Simulation summary

With r2SCAN+SOC, we obtain for BiSr4As (Cmcm) a mean atomic volume of 36.3 Å³/atom.
Calculations on YClBr2 (C2/m) with rVV10 yield a mean atomic volume of 33.3 Å³/atom.
With PET-OMAD-S (machine-learned potential), we obtain for ordered Zr0.25Ti0.75 (Pm-3m) a mean atomic volume of 18.1 Å³/atom.
Calculations on CuAgGeS2Te (Cm) (+3% biaxial strain in the (010) plane) with r2SCAN yield a mean atomic volume of 23.8 Å³/atom.
Calculations on Zr2PbGeS6Se2 (Cm) (at 3 GPa) with r2SCAN+D3(BJ) yield a mean atomic volume of 21.6 Å³/atom.
With BEEF-vdW, we obtain for Rh2MgCaGe2 (P-3m1) a mean atomic volume of 18.8 Å³/atom.
Calculations on NaH (Fm-3m) with rev-vdW-DF2 yield a mean atomic volume of 13.9 Å³/atom. As measured, it has a volume of 14.53 Å³/atom (diffraction).
Calculations on LaScIn2O6 (R-3) (-0.8% uniaxial strain along [11-20]) with r2SCAN yield a mean atomic volume of 15.1 Å³/atom.
With PET-OMat-S (machine-learned potential), we obtain for CrYF6 (R-3) ((0001)-plane biaxial strain: -1.5%) a mean atomic volume of 17.1 Å³/atom.
Calculations on Au2RbCsF8 (Imm2) with HSE06 yield a mean atomic volume of 19.5 Å³/atom.
Calculations on MoCuAl (Fmmm) with PBEsol yield a mean atomic volume of 14.0 Å³/atom.
Calculations on TlRb2PO4 (Imm2) with r2SCAN+D3(BJ)-ATM yield a mean atomic volume of 18.6 Å³/atom.
Calculations on W5Mo4 (I4/mmm) (-2% biaxial strain in the (100) plane) with PET-OMAD-S (machine-learned potential) yield a mean atomic volume of 15.2 Å³/atom.
Calculations on B2Al4N5As (P3m1) with PET-OMAD-S (machine-learned potential) yield a mean atomic volume of 10.8 Å³/atom.
With vdW-DF2, we obtain for CuHgCa2P2 (P-6m2) (remark: doubtful: it relaxed to a cell whose proportions differ from the given one's by over 8%) a mean atomic volume of 22.9 Å³/atom.
With LDA, we obtain for α-O (C2/m) (at 1.5 GPa) a mean atomic volume of 13.1 Å³/atom.